First-principles data

Compound  Symmetry  Case  Method  Remark  Calculated band gap [eV]  experimental value
hexagonal diamond Si  P6$_{3}$/mmc, hexagonal  -  DFT-PBEsol  -  0.29  optical gap = 1.2 eV (4H, single crystal)
Sn2SiGeO8  Immm  -1.5% biaxial strain in the (001) plane  HSE06@PBE  -  3.73  -
Hf$_{8}$O$_{13}$  R$\bar{3}$, rhombohedral  -  DFT-PBE  doubtful  0.96  -
Hf$_{3}$CoPd$_{2}$Ge$_{3}$  Amm2, orthorhombic  -  DFT-PBE  -  0.00  -
Fe$_{3}$Co$_{2}$  Fmmm, orthorhombic  +2% equibiaxial strain in (100)  DFT-PBEsol  -  0.00  -
PbSrTi2O6  P4mm  on the lattice of BaSrTi2O6  WC  -  1.82  Pb0.5Sr0.5TiO3 (alloy): optical gap = 3.55 eV (film)
YNb  P-6m2  -  DFT-PBE  -  0.00  -
In$_{2}$GaAlN$_{4}$  P3m1, trigonal  pressurized to 3 GPa  DFT-PBEsol  -  0.59  -
Sc$_{3}$HfCu$_{8}$  R3m, rhombohedral  -  DFT (LDA)  -  0.00  -
GeSi$_{3}$  R3m, rhombohedral  +1.5% equibiaxial strain in (0001)  HSE06@PBE  -  1.03  -
rock salt NaI  -  -  GW (G0W0@LDA)  -  5.67  band gap = 5.8 eV
GaAlN$_{2}$  P3m1, trigonal  -  PBE+D2  -  2.92  -
Cr$_{3}$Fe$_{3}$Ge$_{2}$  Amm2, orthorhombic  [100]–[010] shear strain: +3%  DFT-PBEsol  -  0.00  -
HfTi$_{3}$O$_{8}$  Cm, monoclinic  -1.5% equibiaxial strain in (100)  DFT-PBEsol  -  2.80  -
normal spinel Fe$_{2}$TiO$_{4}$  -  -  WC  -  0.00  band gap = 2.12 eV
YLuSi$_{2}$O$_{7}$  C2/m, monoclinic  -1.5% equibiaxial strain in (100)  DFT (r2SCAN)  -  5.49  -
Ga$_{4}$B$_{2}$N$_{3}$As$_{3}$  Cm, monoclinic  -  DFT-PBEsol  -  0.00  -
fluorite ZrO$_{2}$  -  -  HSE06@PBE  -  5.41  band gap = 5.8 eV (cubic fluorite, indirect)
Rh2O3(III)-type In$_{2}$O$_{3}$  -  [100]–[001] shear strain: +0.75%  DFT-PBEsol  -  1.03  unstrained In2O3 (bixbyite, Ia-3): band gap = 2.9 eV
cubic CsCdCl$_{3}$  -  +1.5% equibiaxial strain in (001)  BLYP  -  1.25  unstrained CsCdCl3 (P63/mmc): optical gap = 4.75 eV (optical absorption)
BiSbSe3  Pnma  -  PBE+D3(BJ)  -  0.73  -
M-YTaO$_{4}$  C2/c, monoclinic  -  PBE0@PBE  -  6.70  band gap = 5.0 eV (transmittance)
Pb2SnTiO6  P4/mmm  -  PBE0  -  4.14  -
ZrSiO$_{4}$  Cmmm, orthorhombic  cell parameters taken from GeSiO$_{4}$  GW (G0W0@PBE)  -  3.34  unstrained ZrSiO4 (I41/amd): band gap = 7.1 eV (estimate from synchrotron-excited luminescence spectra)
MnVAs$_{2}$  P$\bar{3}$m1, trigonal  cell parameters taken from MnVSb$_{2}$  DFT (r2SCAN)  -  0.00  -
Fe3Se4  C2/m  -1.6% biaxial strain in the (010) plane  DFT-PBEsol  -  0.00  unstrained Fe3Se4 (C2/m): band gap = 0 eV (metallic, no gap)
TaNbP$_{2}$  Pmm2, orthorhombic  -1% equibiaxial strain in (010)  DFT (r2SCAN)  -  0.00  -
PtCu  C2/m, monoclinic  ordered variant in R$\bar{3}$m  DFT-PBE  -  0.00  -
D019 Fe3Sn  P63/mmc  spins ferromagnetic  AM05  -  0.00  -
InS  -  free-standing 2D crystal  HSEsol  -  2.86  -
CuS  F$\bar{4}$3m, cubic  -  DFT (LDA)  -  0.00  -
GeSiO$_{4}$  Cmmm, orthorhombic  +1.6% equibiaxial strain in (001)  vdW-DF2  -  1.44  -